formula & space group & system & functional & remark & mean electron mass [m_e] & experiment \\
\hline
Sc2In3YN6 & Cm & - & PW91 & - & 0.20 & - \\
Si3TiO8 & Cmmm & - & DFT-PBE & - & 0.66 & - \\
K3SbS3 & No. 161 & - & DFT-PBEsol & - & 1.09 & - \\
GeSi3O8 & No. 115 & at 6 GPa & DFT-PBE & - & 0.59 & - \\
Cs2PbMgBr6 & No. 25 & - & r²SCAN+rVV10 & - & 0.23 & - \\
NaPSeTe & No. 160 & - & DFT-PBEsol & - & 0.13 & - \\
Ge4SSe3 & No. 6 & - & rev-vdW-DF2 & - & 0.25 & - \\
MgZnO2 & No. 156 & ε = +1.6% along [0001], all other strain components zero & PBE+D3 & - & 0.25 & - \\
Ca2MgF6 & Immm & - & PBE+D3(BJ) & - & 0.54 & - \\
SiPCl & No. 1 & uniaxial strain ε = -1.6% along [001] & PBEsol+D3(BJ) & doubtful & 0.63 & - \\
SrBaTi2O6 & No. 123 & - & DFT-PBEsol & - & 0.56 & - \\
YSc2Al3N6 & No. 12 & -1% (001) biaxial strain & DFT-PBEsol & - & 0.34 & - \\
ScInGa2O6 & P-3m1 & - & DFT-PBEsol & - & 0.30 & - \\
AlNbO4 & P-4m2 & at 12 GPa & mBJ & doubtful & 0.97 & - \\
Ag3PO4 & No. 15 & (010) plane strained biaxially by +2%, remaining dimensions unchanged & DFT-PBE & - & 0.56 & - \\
Na2CO3 & No. 12 & +2% (010) biaxial strain & DFT-PBEsol & - & 0.62 & - \\
PbSnO2 & - & free-standing 2D crystal, uniaxially strained in-plane by +0.5%, normal to a shortest lattice vector & DFT-PBE & - & 0.51 & - \\
YTaO4 & P21 & +0.8% biaxial strain in the (001) plane & DFT-PBE & - & 1.46 & - \\
ZnTiCl6 & R-3 & - & DFT (LDA) & doubtful & 1.52 & - \\
PbCdSSe & No. 156 & uniaxial strain ε = +0.5% along [11-20] & DFT-r2SCAN & doubtful & 0.28 & - \\
HfZrO4 & No. 59 & at 3 GPa & DFT-PBE & - & 0.90 & - \\
In2NBr & R3m & at 2 GPa & DFT-PBEsol & - & 0.29 & - \\
YCl3 & P63/m & - & vdW-DF-C09 & - & 1.30 & - \\
HfZrS4 & No. 12 & -1% (100) biaxial strain & PBE+D3(BJ) & doubtful & 0.51 & - \\
Ga3As2N & - & free-standing 2D crystal, lattice parameters set to Ga3P2N values & DFT-PBE & - & 0.10 & - \\
HfGeTi2O8 & Pmm2 & - & rVV10 & - & 0.53 & - \\
Ca3Ga2N4 & No. 15 & - & GLLB-SC & - & 0.28 & - \\
cubic BaTiO3 & No. 221 & uniaxial strain ε = +2% along [111] & DFT-PBE & - & 0.60 & unstrained BaTiO3 (phase not stated): electron mass = 10 m_e (smallest effective mass, slightly oxygen-deficient) \\
Mg3Zn2O5 & No. 166 & at 4 GPa & DFT-PBEsol & - & 0.31 & - \\
Na6ZnS4 & No. 186 & - & DFT-r2SCAN & - & 0.30 & - \\
SrTiO3 & No. 38 & - & WC & - & 0.64 & SrTiO3 (Pm-3m): electron mass = 1.5 mₑ (a cyclotron mass, at a low temperature, by quantum oscillations, on electron-doped single crystals) \\
hexagonal CsCdBr3 & - & - & DFT-PBEsol & - & 0.31 & - \\